Compound  Space group  lab value  Functional  Remark  Result
YRh2  Fd-3m  a = 7.459 Å (C15 Cu2Mg type)  RPBE  -  lattice constant a 7.603 Å
cubic CeIr2  Fd-3m, No. 227  -  revPBE+D3  -  volume 17.7 Å³/atom
delafossite CuFeO2  R-3m, No. 166  band gap 1.5 eV (delafossite)  revPBE  -  theoretical band gap 0.28 eV
tetragonal Cu3SbSe4  I-42m, No. 121  -  vdW-DF3-opt2  -  elastic constant C33 78.0 GPa; elastic constant C44 26.7 GPa; elastic constant C66 24.2 GPa
β-NaBH4  P4_2/nmc, No. 137  -  MS2  in the model cell's axes, which needn't be the real crystal's  elastic constant C11 43.0 GPa; elastic constant C12 7.0 GPa; elastic constant C13 12.8 GPa; elastic constant C33 48.6 GPa; elastic constant C44 8.7 GPa; elastic constant C66 8.5 GPa
monoclinic CaSnSiO5  C2/c, No. 15  volume 12.17 Å³/atom (diffraction)  r2SCAN+D3  -  volume 12.1 Å³/atom
rocksalt YbAs  -  C11 250.5 GPa (NaCl structure, single crystal, Brillouin scattering), C12 147.8 GPa (NaCl structure, single crystal, Brillouin scattering)  SCAN  -  isotropic shear modulus 34.5 GPa; isotropic Young's modulus 88.2 GPa; isotropic Poisson's ratio 0.278; elastic constant C11 162 GPa; elastic constant C12 18.3 GPa; elastic constant C13 18.3 GPa
Na2Ti2Sb2O  I4/mmm  -  r2SCAN+rVV10  in its own antiferromagnetic order  net magnetic moment 0.00 μB/atom